{"compound": "ordered Ba0.5Sr0.5F2", "space_group": "#129", "system": "+1% biaxial strain in the (001) plane, other dimensions held", "method": "RPBE", "computed smallest valence-to-conduction band gap at the same k-point [eV]": 7.182}
{"compound": "Ce2SnPbO6", "space_group": "R3", "system": "+3% biaxial strain in the (0001) plane", "method": "HSE06", "computed smallest valence-to-conduction band gap at the same k-point [eV]": 2.729}
{"compound": "SrTiO3", "space_group": "#160", "system": "on the lattice of BaTiO3", "method": "PBEsol+U", "computed smallest valence-to-conduction band gap at the same k-point [eV]": 3.254, "expt.": "unstrained SrTiO3 (cubic perovskite): smallest direct gap = 3.75 eV (Γ-Γ)"}
{"compound": "NaBeAs", "space_group": "#194", "system": "started as P63/mmc", "method": "PBE+D3", "computed smallest valence-to-conduction band gap at the same k-point [eV]": 1.337}
{"compound": "ordered Hg0.5Zn0.5S", "space_group": "#186", "method": "GW (G₀W₀@PBE)", "computed smallest valence-to-conduction band gap at the same k-point [eV]": 1.003}
{"compound": "ordered Ba0.5Sr0.5HfO3", "space_group": "#123", "system": "-1.2% uniaxial strain along [001]", "method": "PBEsol", "computed smallest valence-to-conduction band gap at the same k-point [eV]": 3.765}
{"compound": "Bi2Te3", "system": "sheet, +2.25% biaxial strain in its plane", "method": "r²SCAN", "computed smallest valence-to-conduction band gap at the same k-point [eV]": 1.486}
{"compound": "ordered Hf0.5Ti0.5O2", "space_group": "#115", "system": "at 12 GPa", "method": "PBEsol", "computed smallest valence-to-conduction band gap at the same k-point [eV]": 2.493}
{"compound": "Sn2GeSe6", "space_group": "P-31m", "system": "+1.2% biaxial strain in the (0001) plane", "method": "r2SCAN+D3(BJ)", "computed smallest valence-to-conduction band gap at the same k-point [eV]": 0.938}
{"compound": "α-Si3N4", "system": "-1% uniaxial strain along [1-100]", "method": "r²SCAN", "computed smallest valence-to-conduction band gap at the same k-point [eV]": 5.444, "expt.": "unstrained Si3N4 (P31c): optical gap = 5.6 eV (powder, diffuse reflectance edge)"}
{"compound": "O3-NaCoO2", "space_group": "R-3m", "system": "-4.5% uniaxial strain along [0001]", "method": "GW (G₀W₀@PBE)", "computed smallest valence-to-conduction band gap at the same k-point [eV]": 1.986}
{"compound": "WSSe", "system": "two-dimensional crystal", "method": "HSE06", "computed smallest valence-to-conduction band gap at the same k-point [eV]": 2.127}
{"compound": "SnPtSSe3", "space_group": "#6", "method": "LDA", "remark": "doubtful: the gap is so narrow that the bands may be crossed or inverted", "computed smallest valence-to-conduction band gap at the same k-point [eV]": 0.406}
{"compound": "B2AlP2As", "space_group": "#156", "system": "-1.2% uniaxial strain along [0001]", "method": "PBEsol", "computed smallest valence-to-conduction band gap at the same k-point [eV]": 1.428}
{"compound": "ordered Hf0.5Zr0.5GeO4", "space_group": "#82", "system": "-1% biaxial strain in the (001) plane", "method": "HSE06@PBE", "computed smallest valence-to-conduction band gap at the same k-point [eV]": 6.208}
{"compound": "BC2N", "space_group": "#17", "method": "HSE06@PBE", "computed smallest valence-to-conduction band gap at the same k-point [eV]": 3.359}
{"compound": "TlGeI3", "space_group": "#160", "system": "on the lattice of CsGeI3", "method": "HSE06@PBE", "computed smallest valence-to-conduction band gap at the same k-point [eV]": 1.180}
{"compound": "ordered In0.5GaAl0.5O3", "space_group": "#146", "method": "HSE06@PBE", "computed smallest valence-to-conduction band gap at the same k-point [eV]": 4.434}
{"compound": "ordered Sn0.5Ge0.5Se", "system": "two-dimensional crystal, +2% uniaxial strain along a shortest lattice vector, other dimensions held", "method": "HSE06", "remark": "doubtful: the k-points may have missed a band edge, or a crossing of bands", "computed smallest valence-to-conduction band gap at the same k-point [eV]": 1.756}
{"compound": "10H-SiC", "space_group": "#156", "method": "HSE06@PBE", "computed smallest valence-to-conduction band gap at the same k-point [eV]": 4.191, "expt.": "SiC (cubic, F-43m): smallest direct gap = 6.0 eV (300 K)"}
{"compound": "ordered Sn0.1Si0.4Ge0.5", "space_group": "#8", "method": "HSE06@PBE", "computed smallest valence-to-conduction band gap at the same k-point [eV]": 1.075}
{"compound": "HfSi2O6", "space_group": "C2", "method": "PBEsol", "computed smallest valence-to-conduction band gap at the same k-point [eV]": 5.310}
{"compound": "MgCdZnO3", "space_group": "P21", "method": "HSE06@PBE", "computed smallest valence-to-conduction band gap at the same k-point [eV]": 2.432}
{"compound": "Ta2O5", "space_group": "#11", "method": "PBE0+D3(BJ)-ATM", "computed smallest valence-to-conduction band gap at the same k-point [eV]": 5.498, "expt.": "Ta2O5 (Amm2): band gap = 4.0 eV (powder, diffuse reflectance)"}
{"compound": "Sb4Ga2Se6Te3", "system": "two-dimensional crystal, +4% biaxial strain in its plane", "method": "PBEsol", "computed smallest valence-to-conduction band gap at the same k-point [eV]": 0.894}
{"compound": "CdB2ZrO6", "space_group": "R-3", "system": "+2% biaxial strain in the (0001) plane", "method": "HSE06@PBE", "computed smallest valence-to-conduction band gap at the same k-point [eV]": 5.744}
{"compound": "rhombohedral Al4C3", "space_group": "#166", "method": "mBJ", "computed smallest valence-to-conduction band gap at the same k-point [eV]": 2.717}
{"compound": "InAlO3", "space_group": "#155", "method": "revPBE+D3(BJ)", "computed smallest valence-to-conduction band gap at the same k-point [eV]": 2.689}
{"compound": "CuPt-ordered GaAlAs2", "space_group": "R3m", "system": "-1.5% uniaxial strain along [0001]", "method": "PBEsol0", "remark": "doubtful: the k-mesh, or the interpolation on it, may be too coarse", "computed smallest valence-to-conduction band gap at the same k-point [eV]": 2.126}
{"compound": "ordered NaTa0.5Nb0.5O3", "space_group": "#25", "system": "at 6 GPa", "method": "PBEsol", "computed smallest valence-to-conduction band gap at the same k-point [eV]": 2.135}
{"compound": "V2MnCoP2", "space_group": "R3m", "method": "PBE", "remark": "doubtful: the gap is so narrow that the bands may be crossed or inverted", "computed smallest valence-to-conduction band gap at the same k-point [eV]": 0.141}
{"compound": "HgGeCl6", "system": "two-dimensional crystal", "method": "PBE+D3", "computed smallest valence-to-conduction band gap at the same k-point [eV]": 2.355}